Calculated properties

compound & space group & case & theory & remark & calculated E$_g$ [eV] & experiment \\
\hline
ordered YIn$_{0.2}$Al$_{0.8}$ (110) surface & P4/mmm, tetragonal & thickness t = 5.1 Å & HSE06 hybrid DFT & - & 0.0 & - \\
sodium palladium hydride (Na$_2$PdH$_4$) & I4/mmm, tetragonal & (101) face, thickness t = 12.3 Å & HISS & - & 4.3 & - \\
zinc tungsten oxide (Zn$_2$WO$_4$) & C2/c, monoclinic & (001) face, thickness t = 4.3 Å & HISS & doubtful: the cells may differ in a second way, such as a distortion that only some of them made, so their differences needn't come from the stated change & 1.9 & - \\
Sc-Zr-Ru-Co compound ScZrRuCo & F$\bar{4}$3m, cubic & (110) face, thickness t = 11.2 Å & DFT (PBEsol) & - & 0.0 & - \\
Pb$_2$Sn$_2$SeTe$_3$ & Cm, monoclinic & - & vdW-DF3-opt2 & - & 0.2 & - \\
InGa$_3$PAs$_3$ (010) surface & P1, triclinic & thickness t = 8.1 Å & DFT-LDA & - & 1.1 & - \\
ordered LiTe$_{0.5}$S$_{1.5}$ & P2$_1$/c, monoclinic & - & HSE06 hybrid DFT & - & 1.2 & optical gap = 1.95 eV (at an unstated temperature, from the optical absorption spectrum) \\
CdZn$_4$S$_4$Se (100) surface & I$\bar{4}$m2, tetragonal & thickness t = 3.9 Å & r2SCAN meta-GGA & - & 2.8 & - \\
Ru-Co-Ni compound RuCoNi$_2$ & R$\bar{3}$m, rhombohedral & - & HSE06 hybrid DFT & - & 0.0 & - \\
Nb-In compound Nb$_2$In$_5$ & - & (100) slab, ~10 Å thick & HSEsol & - & 0.0 & - \\
Nb-Mn compound Nb$_8$Mn & I4/mmm, tetragonal & (100) face, thickness t = 4.8 Å & optPBE-vdW & - & 0.0 & - \\
cesium mercury gallium selenide (CsHg$_2$GaSe$_4$) & I222, orthorhombic & (100) face, thickness t = 13.3 Å & DFT-LDA & - & 1.8 & - \\
Mn2Ir & - & (010) film, about 7 Å thick, with Ru for the outermost Ir & DFT (PBEsol) & doubtful & 0.0 & - \\
MgZn3SSe3 & P3m1 & - & HSEsol & - & 2.5 & - \\
Si (110) surface & P2$_1$/m, monoclinic & hydrogen-terminated film, 9.7 Å thick & DFT-LDA & - & 1.0 & bulk Si (phase not stated): band gap = 1.12 eV (near room temperature) \\
W-Mo compound W$_2$Mo & Cmcm, orthorhombic & (001) face, thickness t = 4.5 Å & LDA (VWN) & - & 0.0 & - \\
CSi$_3$ & Pmmn, orthorhombic & - & HSE06 hybrid DFT & - & 0.0 & - \\
Cd6Zn3HgSe2Te8 & Pm & - & PBEsol+D3(BJ) & - & 0.3 & - \\
lanthanum ruthenium gallium carbide (La$_2$Ru$_2$Ga$_2$C) & C2/m, monoclinic & (100) face, thickness t = 12.9 Å & HSE06 hybrid DFT & - & 0.0 & - \\
CsRbPdS2 & Imm2 & (100) surface, 11.0 Å film & r2SCAN+SOC & - & 0.6 & - \\
Hf$_2$Zr$_6$ON & Fm$\bar{3}$m, cubic & - & HSE06 hybrid DFT & - & 0.0 & - \\
yttrium silver selenide (YAgSe$_2$) & P$\bar{3}$m1, trigonal & - & CAM-B3LYP & - & 4.7 & - \\
gold aluminum sulfide (AuAlS$_2$) & C2/c, monoclinic & (001) face, thickness t = 11.7 Å & HSE06 hybrid DFT & - & 2.5 & - \\
SrAuBi2 & P4/nmm & - & r2SCAN+SOC & - & 0.0 & - \\
mercury thallium sulfide (HgTl$_4$S$_2$) & P$\bar{1}$, triclinic & (100) face, thickness t = 15.5 Å & HSE06 hybrid DFT & - & 1.7 & - \\
Ru-Zn-Al compound Ru$_2$ZnAl$_3$ & P4/mmm, tetragonal & (101) face, thickness t = 8.7 Å & HSE06 hybrid DFT & - & 0.0 & - \\
hafnium zirconium titanium selenide (Hf$_2$Zr$_2$TiSe$_{10}$) & Cm, monoclinic & - & rVV10 & doubtful: the gap is so narrow that the bands may be crossed or inverted & 0.1 & - \\
lutetium scandium oxide (LuScO$_3$) & Pnma, orthorhombic & (100) face, thickness t = 8.4 Å & r2SCAN+rVV10 & - & 3.4 & - \\
CaPS$_3$ & R$\bar{3}$, rhombohedral & two-dimensional structure, 1-layer-thick film & HISS & - & 4.5 & - \\
yttrium platinum silicide (Y$_2$PtSi) & P2$_1$/m, monoclinic & - & HSE06 hybrid DFT & - & 0.0 & - \\
La-Rh-In compound La$_4$RhIn & C2/c, monoclinic & - & r2SCAN+SOC & - & 0.0 & - \\
Hf$_6$TiMoC$_6$N$_2$ & Imm2, orthorhombic & - & vdW-DF-cx & - & 0.0 & - \\